DFT results

Crystal & Space group & System & Functional & Remark & Result & experiment \\
\hline
WCo & R-3m & (10-10) surface, 4.6 Å film & PBEsol & - & electronic density of states near the Fermi level (within about 0.2 eV) 1.100 states/eV per atom; spin polarization near the Fermi level -6.15 %; largest local magnetic moment (spin contribution) 0.526 μB & - \\
CaHfIr (100) & P4/nmm, no. 129 & 6.7 Å thick layer & r2SCAN & - & vacuum work function 3.47 eV & - \\
TaPtTe5 & Cmcm & sheet, 2 layers & rev-vdW-DF2 & - & vacuum work function 4.91 eV & - \\
ordered Mg$_{0.5}$Zn$_{0.5}$S (001) & Pnma, no. 62 & 13.7 Å thick layer & HSE06 & - & calculated band gap E$_g$ 3.31 eV & - \\
Sr2Sb2O7 & Imma & - & HSE06 & - & calculated widest DOS gap near the Fermi level E$_F$ 3.409 eV; calculated energy gap between occupied and unoccupied states 3.409 eV & band gap 4.3 eV (orthorhombic, powder, UV-vis diffuse reflectance) \\
SrNi3 & R-3m & - & PBEsol & - & cell volume per atom 15.0 Å³ per atom & - \\
C$_7$Hf$_2$Ta$_2$V$_3$ & R$\bar{3}$m, no. 166 & Zr$_{\mathrm{Ta}}$ defect, with 25% zirconium & optB86b-vdW & - & electronic density of states near the Fermi level (within about 0.4 eV) 0.413 states/eV per atom & - \\
Y4PdNi & C2/c & (001) surface, 5.1 Å film & GAM & doubtful: it includes the strain energy of another functional's geometry & surface energy 1.18 J m⁻² & - \\